First-principles data

Formula & Space group & System & measured & Theory & Remark & Result \\
\hline
ordered AlP0.5As0.5 & R3m & (11-20) surface plane, 9.9 Å thick & - & PBE & - & ionization potential 5.5 eV \\
ordered In0.5Ga0.5AlSe3 & R3 & - & - & SCAN & doubtful: it includes the strain energy of another functional's geometry & enthalpy of formation -0.7 eV per atom \\
GeBiSbTe4 & P2/m & sheet, 2 layers & - & rev-vdW-DF2 & - & electron affinity χ 4.4 eV \\
Cr1 Li1 S1 Se1 & R3m & (11-20) surface plane, 3.6 Å thick & - & AM05 & doubtful: it includes the strain energy of another functional's geometry & E_surf 0.5 J m-2 \\
intermetallic Ag2CuSn & P21/m & (0 1 0) surface plane, 4.6 Å thick & - & PBEsol+D3(BJ) & - & work function 4.5 eV \\
Hf3WSi8 (hafnium tungsten silicide) & Amm2 & zirconium replacing hafnium (site 2 of 2), substituted fraction x = 1/12 & - & r²SCAN & doubtful: the cells may differ in a second way, such as a distortion that only some of them made, so their differences needn't come from the stated change & substitution energy E_sub -0.5 eV \\
C1 Ge3 Si4 & R3m & phosphorus replacing silicon (next to 1 C), substituted fraction x = 1/16 & - & r²SCAN & - & a-axis length 3.758 angstrom; unit-cell edge length c 36.60 angstrom; average distance from the impurity site to its closest neighbour 1.848 angstrom; atomic volume change ΔΩ/Ω0 -0.194 % \\
normal spinel magnesium orthostannate & - & - & - & PBEsol & - & enthalpy of formation -2.3 eV per atom \\
S1 Se1 W1 & P3m1 & 2D sheet, 3 monolayers & - & PBE & doubtful & electron affinity χ 3.9 eV \\
CoZnO2 & P-4m2 & neutral Co-on-Zn antisite, 32-atom cell & - & PBEsol & - & mean density of states in a window of roughly ±0.4 eV centred on EF 0.361 states/eV per atom; spin polarisation of the electronic states near the Fermi level -12.38 %; total magnetization of the cell 2.971 Bohr magnetons; maximum local spin moment 2.095 Bohr magnetons \\
ordered Sn0.25Si0.75 & C2/m & (1 1 0) surface plane, hydrogen-terminated film, 7.7 Å thick & - & PBEsol & - & calculated lowest direct band-gap energy E_dir 2.237 eV \\
rock-salt sodium bromide & - & (1 1 0) surface plane, 10.6 Å thick & NaBr (Fm-3m): electron affinity = 0.4 eV (experimental parameter quoted from the review by Poole et al.) & SCAN & - & electron affinity χ 2.0 eV \\
InAlNSb & P3m1 & neutral Sb-on-Al antisite, 36-atom cell & - & PBE & - & mean density of states in a window of roughly ±0.4 eV centred on EF 0.259 states/eV per atom \\
B2 iron monoaluminide & - & (1 1 0) surface plane, 10.2 Å thick & - & PBE+rVV10L & - & mean density of states in a window of roughly ±0.2 eV centred on EF 1.018 states/eV per atom; spin polarisation of the electronic states near the Fermi level -55.86 %; maximum local spin moment 1.988 Bohr magnetons \\
TiSi2 (titanium disilicide) & - & (001)-oriented film, ca. 8 Å thick, outermost titanium exchanged for niobium & - & PBEsol & - & mean density of states in a window of roughly ±0.2 eV centred on EF 0.768 states/eV per atom \\
VS2 (vanadium(IV) sulfide) & P-3m1 & 2D sheet, 3 monolayers & - & PBE+D3(BJ) & - & average nearest-neighbour interatomic distance 2.332 angstrom; vertical height h between the lowest and highest atoms 14.19 angstrom; average interlayer distance d 5.617 angstrom \\
PdNiGe2 (palladium nickel germanide) & Pmc21 & (0 1 0) surface plane, 5.9 Å thick & - & r²SCAN & - & calculated E_gap 0.0 eV \\
NbMoSSe3 & P3m1 & Br substituting for Se (site 1 of 3), 1 in 12 & - & revTPSS & doubtful: it includes the strain energy of another functional's geometry & substitution energy E_sub 0.6 eV \\
ordered Mg0.5Zn0.5O & R-3m & - & Mg0.5Zn0.5O (alloy): band gap = 4.5 eV (film, metastable solid solution) & HSE06@PBE & - & calculated largest energy gap near the Fermi level 4.469 eV; calculated E_gap (HOMO-LUMO) 4.469 eV \\
WRuO4 (tungsten ruthenium oxide) & - & (010)-oriented film, t_film ≈ 14 Å, surface ∥ parent {110}_tet, S replacing the outermost O & - & PBE & - & mean density of states in a window of roughly ±0.2 eV centred on EF 0.483 states/eV per atom \\
CaC2-type lanthanum carbide & - & (0 0 1) surface plane, 13.1 Å thick & - & PBE+D3(BJ) & doubtful: it includes the strain energy of another functional's geometry & E_surf 1.0 J m-2 \\
B11 ZrAg & P4/nmm & indium replacing silver, substituted fraction x = 1/16 & - & WC & - & mean density of states in a window of roughly ±0.4 eV centred on EF 0.560 states/eV per atom \\
VCr3O4Br4 & - & sheet & - & PBE+rVV10L+U & - & electron affinity χ 4.7 eV \\
gamma-GaSe & R3m & - & band gap = 2.0 eV & PBE0@PBE & - & calculated E_gap 2.0 eV \\